DFT results

HSE06@PBE run on zinc-blende cadmium(II) selenide(110), 6.6 Å thick finished: calculated energy gap = 2.20 eV [lab value: bulk CdSe (sphalerite, F-43m): band gap = 1.7 eV (300 K, direct)]
HSE06@PBE run on ordered Mg0.5Cd0.5Se(11-20) (space group No. 156), 6.4 Å thick finished: calculated energy gap = 3.02 eV
HSE06 run on InSc2N3, (001)-cut slab, around 10 Å thick, {110} surface in the parent cubic setting finished: calculated energy gap = 1.61 eV
PBEsol run on Hf3C2N (space group No. 139) finished: calculated energy gap = 0.00 eV
HSE06 run on CaKCO3F(11-20) (space group No. 187), 10.3 Å thick finished: calculated energy gap = 5.54 eV
mBJ run on Sn3GeSi2N8 (space group No. 6) finished: calculated energy gap = 2.25 eV
SCAN run on LaLuB8 (space group No. 26) finished: calculated energy gap = 0.00 eV
revPBE run on silver bismuth sulphide(11-20) (space group No. 166), 8.1 Å thick finished: calculated energy gap = 1.07 eV [lab value: bulk AgBiS2 (alloy, Fm-3m): band gap = 0.98 eV (295 K, UV-Vis-NIR absorption)]